Calculated properties

r2SCAN+rVV10 run on PbYCl5 (C2/c) finished: V/N = 31.3 A^3/atom
DFT (PBE) run on HF (Cmc21) finished: V/N = 11.8 A^3/atom
r2SCAN meta-GGA run on Cd2PdO4 (No. 55) finished: V/N = 12.1 A^3/atom
r2SCAN meta-GGA run on Sr2ScNbO6 (P21/c) finished: V/N = 13.1 A^3/atom
r2SCAN+rVV10 run on NaNi2GeO6 (No. 1) finished: V/N = 11.5 A^3/atom
r2SCANh run on AgZn2InS4 (No. 82) finished: V/N = 21.8 A^3/atom
r2SCAN+U run on CsNiO2 (No. 2) finished: V/N = 21.8 A^3/atom
r2SCAN+rVV10 run on ThHBr (No. 166) finished: V/N = 21.5 A^3/atom
r2SCAN meta-GGA run on CsAgHgSe2 (No. 67) finished: V/N = 29.7 A^3/atom
r2SCANh run on lead fluoride (No. 139) finished: V/N = 14.6 A^3/atom; vs expt.: PbF2 (Fm-3m): volume = 17.46 Å³/atom (diffraction)
DFT (PBEsol) run on NaCu3S2 (No. 111) finished: V/N = 20.4 A^3/atom
r2SCAN+U+rVV10 run on TiVBr4 (No. 10) finished: V/N = 26.4 A^3/atom
DFT (PBE) run on MgHfPt2Sb2 (No. 122) finished: V/N = 21.7 A^3/atom
r2SCAN meta-GGA run on Sr2Cu6P5 (No. 139) finished: V/N = 15.8 A^3/atom; vs expt.: volume = 16.06 Å³/atom (293 K, diffraction)
r2SCAN meta-GGA run on Y3SiBi2 (No. 63) finished: V/N = 28.4 A^3/atom
DFT (PBE) run on Ag2FeSnS4 (I-42m) finished: V/N = 23.2 A^3/atom; vs expt.: volume = 22.57 Å³/atom (diffraction)